Simulation summary

Within SevenNet-l3i5 (machine-learned potential), tetragonal LiNa2CuO2 in I4/mmm, No. 139 (remark: without LO-TO splitting) is found to have a maximum zone-center phonon frequency (no LO-TO splitting) of 814 cm-1.
monoclinic Na2HgSnSe2S2 in C2, No. 5 was studied in PBEsol (remark: doubtful), where its orientationally averaged electronic relative permittivity εr,∞ equals 5.630 and its n∞ (orientational average) equals 2.373.
Within RS-DDH, monoclinic HfSe2I2 in C2/m, No. 12 is found to have a calculated energy gap of 2.28 eV.
monoclinic ordered In0.25Ga0.25Al0.5Sb0.75As0.25 in Cm, No. 8 was studied in HSE06, where its ΔHf equals -0.02 eV/atom.
rhombohedral ordered In0.25Al0.75As0.5Sb0.5 in R3m, No. 160 (under 6 GPa) was studied in r²SCAN, where its atomic volume equals 25.3 Å³/atom.
tetragonal ordered Pd2Ge0.5Si0.5 in P4/mmm, No. 123 was studied in PBEsol (remark: doubtful), where its average DOS within approximately ±0.2 eV of the Fermi level equals 0.365 states/eV per atom.
monoclinic ordered Mg0.6Zn0.4O in C2/m, No. 12 was studied in PET-OMat-S (machine-learned potential), where its B0 equals 152 GPa.
orthorhombic Hf2TiN in Immm, No. 71 was studied in PBEsol, where its ΔHf equals -1.02 eV/atom.
D019 Fe3Sn in P63/mmc (+2.4% biaxial strain in the (0001) plane) was studied in MACE-MPA-0 (machine-learned potential), where its atomic volume equals 14.6 Å³/atom. Experiment gives unstrained Fe3Sn (P63/mmc) a volume of 13.98 Å³/atom (diffraction).
Within PBEsol, tetragonal FeP2 in I4/mcm, No. 140 is found to have an atomic volume of 11.6 Å³/atom.
hexagonal KIF2 in P6_3/mmc, No. 194 ((10-10) biaxial strain, ε = -1.5%) was studied in r²SCAN, where its calculated energy gap equals 2.12 eV.
tetragonal YRu2P2 in I4/mmm, No. 139 was studied in MACE-MPA-0 (machine-learned potential), where its atomic volume equals 15.9 Å³/atom.
Within BEEF-vdW, monoclinic NbWO4 in P2/m, No. 10 is found to have an atomic volume of 13.1 Å³/atom.
Within r²SCAN+D3(BJ), trigonal TaZr2Se6 in P-3m1, No. 164 is found to have an atomic volume of 24.2 Å³/atom.
Within r²SCAN, FrLuO2 in P63/mmc (remark: without LO-TO splitting) is found to have a maximum zone-center phonon frequency (no LO-TO splitting) of 472 cm-1.
rhombohedral ordered Sc0.2Ga0.4Al0.4N in R3m, No. 160 (+1% biaxial strain parallel to (0001), zero out-of-plane strain) was studied in vdW-DF-cx, where its calculated smallest direct gap equals 2.550 eV.
rhombohedral Ca2In4S7O in R3m, No. 160 was studied in r²SCAN, where its maximum zone-centre vibrational frequency of the computational cell equals 404.0 cm-1 and its formation energy referenced to the Fd-3m phases of CaIn2O4 and CaIn2S4 equals 47.35 meV/atom.
Within MACE-MPA-0 (machine-learned potential), TlLiCd3O4 in Cm (on the lattice of CsLiCd3O4) is found to have a lowest optical-branch frequency at the BZ center (negative for an imaginary mode) of -33.07 cm-1.
bcc Nb ((001) biaxial strain, ε = +1%) was studied in r²SCAN, where its D_calc equals 8.495 g cm⁻³, its ⟨dNN⟩ equals 2.868 Å, its min. Nb–1NN distance equals 2.868 Å, its longest Nb–X distance (X = first-shell neighbor) equals 2.868 Å and its εzz (z normal to the (001) plane) equals -1.105 %. Experimentally, unstrained Nb (Im-3m) has a density of 8.56 g/cm³ (288 to 293 K).
gamma-Ge3N4 in Fd-3m, No. 227 was studied in DD-r²SCANH, where its calculated energy gap equals 3.80 eV.
Within HLE17, monoclinic Ga3PAsSb in Cm, No. 8 is found to have a calculated energy gap of 0.43 eV.
Al3P2As in P3m1 was studied in PBEsol (remark: without LO-TO splitting), where its maximum zone-center phonon frequency (no LO-TO splitting) equals 434 cm-1.
Within PBEsol, trigonal Sn3CdZn2O6 in P3m1, No. 156 (remark: doubtful) is found to have a ⟨dNN⟩ of 2.092 Å, a lattice parameter c of 19.57 Å and a mean distance between the tin site and the 4 closest atoms of 2.332 Å.
rhombohedral CaCuF6 in R-3, No. 148 ((0001) biaxial strain, ε = +0.8%) was studied in r²SCAN (remark: without LO-TO splitting), where its maximum zone-center phonon frequency (no LO-TO splitting) equals 570 cm-1.